When LuVS4 [C2/c] is calculated with r2SCAN, the lowest optical phonon at the zone centre (negative if imaginary) is 31.42 cm⁻¹.
When Sn4N [Cmmm] is calculated with PBEsol, the density of states within about 0.2 eV of the Fermi level is 0.461 states/eV per atom.
We ran PET-OMAD-S (machine-learned potential) on Al4PAs2Sb [P-42m] and found that its lowest optical phonon at the zone centre (negative if imaginary) is 76.86 cm⁻¹, its mean lattice thermal conductivity at 300 K is 33.37 W/(m K), its lattice thermal conductivity across the c axis at 300 K is 32.80 W/(m K), its lattice thermal conductivity along the c axis at 300 K is 34.51 W/(m K) and its mean lattice thermal conductivity at 300 K with a single isotope of each element is 33.91 W/(m K).
We ran PET-OMAD-S (machine-learned potential) on Ti6AgTe2 [P-62m] and found that its volume is 17.9 Å³ per atom.
When MgZn2Se3 [Cm] is calculated with PET-MAD-S 1.6 (machine-learned potential), the energy of formation is -1.06 eV per atom.
We ran PET-OMAD-S (machine-learned potential) on LuAsO4 [P4/nbm] and found that its volume is 11.4 Å³ per atom. Measurements on LuAsO4 (I41/amd) find a volume of 12.53 Å³/atom (diffraction).
We ran PBEsol+D3 on monoclinic ZnTeO₄ [P2/c, #13] and found that its theoretical smallest direct gap is 1.344 eV.
When tetragonal KLi₄CuO₂Se [P4/mmm, #123] is calculated with vdW-DF3-opt1, the mean electron mass is 0.85 electron masses.
We ran PET-OMAD-S (machine-learned potential) on rhombohedral ScRhZn₃Cd [R3m, #160] and found that its bulk modulus is 125 GPa.
We ran PET-OMAD-S (machine-learned potential) on orthorhombic Zn₂SeTe [Pmmn, #59] and found that its volume is 20.5 Å³ per atom.
We ran LDA on monoclinic Ni₄CdSb [C2/m, #12] (remark: doubtful) and found that its energy of formation is 0.05 eV per atom.
We ran MS-B86bl on rhombohedral VInO₃ [R3̄, #148] (remark: doubtful: it includes the strain energy of another functional's geometry) and found that its energy of formation is -1.83 eV per atom.